{"compound": "CdIrNiGa", "space_group": "F-43m", "method": "DFT-r2SCAN", "mean atomic volume [Å3/atom]": 14.5}
{"compound": "In6Rh2Pt", "space_group": "P-3m1", "method": "SOGGA11", "mean atomic volume [Å3/atom]": 22.1}
{"compound": "TaCo2", "space_group": "Fd-3m", "system": "at a pressure of 6 GPa", "method": "DFT-r2SCAN", "remark": "doubtful", "mean atomic volume [Å3/atom]": 12.5, "experiment": "TaCo2 (Fd-3m) at ambient pressure: volume = 12.59 Å³/atom (diffraction)"}
{"compound": "Mg2SiO4", "space_group": "P-3m1", "method": "DFT-HSE06", "mean atomic volume [Å3/atom]": 10.4, "experiment": "Mg2SiO4 (Pnma): volume = 10.34 Å³/atom (diffraction)"}
{"compound": "β′-MoO3", "system": "at a pressure of 4.5 GPa", "method": "DFT-r2SCAN", "mean atomic volume [Å3/atom]": 12.1, "experiment": "MoO3 (P21/c) at ambient pressure: volume = 13.18 Å³/atom (diffraction)"}
{"compound": "GaAl5As6", "space_group": "Pmm2", "method": "PET-OMat-S (machine-learned potential)", "mean atomic volume [Å3/atom]": 23.6}
{"compound": "Fe3Ni", "space_group": "Immm", "system": "at a pressure of 4 GPa", "method": "PET-OMat-S (machine-learned potential)", "mean atomic volume [Å3/atom]": 11.3}
{"compound": "InTe", "space_group": "Fm-3m", "method": "r2SCAN+rVV10", "mean atomic volume [Å3/atom]": 29.8, "experiment": "volume = 29.22 Å³/atom (diffraction)"}
{"compound": "LaAgF4", "space_group": "P4/mmm", "method": "PBEsol+U+D3(BJ)", "mean atomic volume [Å3/atom]": 15.3}
{"compound": "C12H6Se6", "space_group": "C2/c", "system": "at a pressure of 8 GPa", "method": "PET-OMat-S+D3(BJ) (machine-learned potential)", "mean atomic volume [Å3/atom]": 11.2, "experiment": "C12H6Se6 (C2/c) at ambient pressure: volume = 16.01 Å³/atom (295 K, diffraction)"}
{"compound": "C6H4S4", "space_group": "P2_1/c", "system": "at a pressure of 4.5 GPa", "method": "rVV10", "mean atomic volume [Å3/atom]": 11.5, "experiment": "C6H4S4 (P21/c) at ambient pressure: volume = 13.96 Å³/atom (150 K, diffraction)"}
{"compound": "LaMnSiN", "space_group": "P4/nmm", "system": "uniaxially strained by -1.2% along [001]", "method": "DFT-r2SCAN", "remark": "doubtful", "mean atomic volume [Å3/atom]": 15.9}
{"compound": "NbMo5", "space_group": "Cmmm", "method": "AM05", "mean atomic volume [Å3/atom]": 15.6}
{"compound": "In2AlTeSe2", "space_group": "Cm", "method": "r2SCAN+D3(BJ)", "mean atomic volume [Å3/atom]": 30.0}
{"compound": "Pt3Ni4Si", "space_group": "P4/mmm", "system": "at 9 GPa", "method": "DFT-r2SCAN", "mean atomic volume [Å3/atom]": 12.0}
{"compound": "Cs2MgSnS4", "space_group": "I-42m", "method": "r2SCAN-L", "mean atomic volume [Å3/atom]": 29.8}